{"compound": "TiS", "space_group": "P63/mmc", "system": "Ta substituting for Ti, 1 in 18", "method": "GFN1-xTB (tight binding)", "electronic density of states near the Fermi level (within about 0.4 eV) [states/eV per atom]": 3.036}
{"compound": "Ti2GeN", "space_group": "#194", "system": "tungsten incorporated on the titanium sublattice, on 1 of 16 sublattice sites", "method": "r²SCAN+SOC", "electronic density of states near the Fermi level (within about 0.4 eV) [states/eV per atom]": 0.528}
{"compound": "TbCu4In", "space_group": "#216", "method": "r2SCAN", "electronic density of states near the Fermi level (within about 0.4 eV) [states/eV per atom]": 0.298, "spin polarization ratio near the Fermi energy [%]": -44.47, "maximum spin magnetic moment on a single atom [μB]": 5.848}
{"compound": "Ba2RhBiN", "space_group": "#123", "system": "oxygen incorporated on the nitrogen sublattice, on 1 of 6 sublattice sites", "method": "r2SCAN", "electronic density of states near the Fermi level (within about 0.4 eV) [states/eV per atom]": 0.396}
{"compound": "PtPdF5", "space_group": "#15", "system": "iridium incorporated on the platinum sublattice, on 1 of 4 sublattice sites", "method": "HSE06", "remark": "doubtful: the cells may be in different spin or electronic states, so their differences needn't come from the stated change", "electronic density of states near the Fermi level (within about 0.4 eV) [states/eV per atom]": 0.095}
{"compound": "ScHfRuCo", "space_group": "F-43m", "method": "LDA", "electronic density of states near the Fermi level (within about 0.4 eV) [states/eV per atom]": 0.491}
{"compound": "AlB2-type MnB2", "space_group": "P6/mmm", "method": "MS1", "electronic density of states near the Fermi level (within about 0.4 eV) [states/eV per atom]": 0.166, "maximum spin magnetic moment on a single atom [μB]": 2.954, "experimental value": "ordered moment 2.6 μB (powder, for Mn, neutron diffraction)"}
{"compound": "ZrTiNbN3", "space_group": "#15", "method": "HSE12", "electronic density of states near the Fermi level (within about 0.4 eV) [states/eV per atom]": 0.298}